According to HSE06, Rb4Ag2H3I4F5 [P1, triclinic] has a calculated bandgap energy of 3.79 eV.
According to r2SCAN, the (101) facet of Ni3PtGe4 [Pm, monoclinic] (ISPIN = 1) has a surface energy σ of 1.40 J/m^2.
At the HSE06+D3 level, YCuTe2 [R3m] shows a calculated direct band gap of 1.75 eV, a calculated E_gap with SO coupling of 0.43 eV, a crystallographic density Dx of 6.14 g/cc and a signed distance to the hull of all other phases (positive above) of 52 meV/atom. In experiments on YCuTe2 (low-temperature trigonal, P-3m1), the band gap is 0.6 eV (ceramic).
At the r2SCAN level, Y3N5 [P4/mmm, tetragonal] shows a magnetic moment per atom of 0.00 μ_B/atom.